At the hybrid DFT (HSE06) level, AlB$_{3}$N$_{4}$ (P3m1) (+1% (11-20) biaxial strain) shows a computed E$_{g}$ of 4.8 eV.
At the GW (G0W0@PBE) level, MgZnO$_{2}$ (P-4m2) shows a computed E$_{g}$ of 3.9 eV. In experiments on Mg0.5Zn0.5O (alloy), the band gap is 4.5 eV (film, metastable solid solution).
According to PBE+D3(BJ), MgSnO$_{2}$ (P4mm) has a computed E$_{g}$ of 1.5 eV.
At the HSE06@PBE level, wurtzite MgO (P6$_{3}$mc) (at p = 4.5 GPa) shows a computed E$_{g}$ of 5.2 eV. When MgO (Fm-3m) at ambient pressure is measured, the band gap is 7.77 eV (reflectance).
According to DFT-PBEsol, FeB-type HfSi (Pnma) (strained +1.5% in shear between [010] and [100]) has a computed E$_{g}$ of 0.0 eV.
According to HSE06@PBE, SiGe$_{2}$N$_{4}$ (R3m) has a computed E$_{g}$ of 3.2 eV.
According to rev-vdW-DF2, Ge$_{4}$S$_{2}$SeTe (Pm) ((001) plane strained biaxially by +2%, remaining dimensions unchanged) has a computed E$_{g}$ of 0.8 eV.
According to PW91, GaSb ((001) plane strained biaxially by +4.5%, remaining dimensions unchanged) has a computed E$_{g}$ of 0.0 eV. Experiment gives unstrained GaSb (zincblende, F-43m) a band gap of 0.7 eV (300 K).